Computed values

Task: estimate the PBEsol result for HfNb3Si4 [No. 47].
Answer: volume 15.8 Å3/atom

Q: What does PBE give for Cs2IBr [No. 123]?
A: The volume is 46.4 Å3/atom.

Task: estimate the PBEsol result for nickeline (NiAs) [No. 194] (at 5 GPa).
Answer: volume 13.5 Å3/atom
Experiment gives NiAs (P63/mmc) at ambient pressure a volume of 14.07 Å³/atom (diffraction).

Q: What does PET-OMAD-S (machine-learned potential) give for Ga6Al2P7As [No. 156]?
A: The volume is 20.5 Å3/atom.

Q: What does PET-OMat-S (machine-learned potential) give for La3FeAl2O9 [No. 123] (at 8 GPa)?
A: The volume is 10.8 Å3/atom.

Task: estimate the PBEsol result for Hf2Mo2CN [No. 65] (+3% biaxial strain in the (010) plane).
Answer: volume 14.2 Å3/atom

Q: What does rev-vdW-DF2 give for Mg3H4O5 [No. 164]?
A: The volume is 8.3 Å3/atom.

Q: What does PBE give for Cu2TeSe [No. 156]?
A: The volume is 22.6 Å3/atom.

Q: What does PBEsol give for NiRhAl3 [No. 156]?
A: The volume is 14.4 Å3/atom.

Q: What does PBE give for YHf2Ta [No. 25] (-1.6% biaxial strain in the (001) plane)?
A: The volume is 22.7 Å3/atom.

Task: estimate the PBE result for Li2MnF6 [P-31c].
Answer: volume 10.8 Å3/atom
In experiments on Li2MnF6 (P-3m1), the volume is 10.44 Å³/atom (diffraction).

Q: What does SevenNet-l3i5 (machine-learned potential) give for HfNb5Ti4Si6 [No. 38]?
A: The volume is 15.9 Å3/atom.

Q: What does rigid-ion Morse (force field) give for Ba2ZrTiO6 [Amm2] (-2% biaxial strain in the (100) plane) (remark: doubtful)?
A: The volume is 13.5 Å3/atom.

Q: What does r²SCAN+D4 give for InNa2AgO2 [No. 107]?
A: The volume is 16.8 Å3/atom.

Q: What does r²SCAN give for MgCd2ZnTe4 [Pm] (at 6 GPa)?
A: The volume is 29.6 Å3/atom.

Task: estimate the PBE result for GaAlN2 [R3m].
Answer: volume 11.2 Å3/atom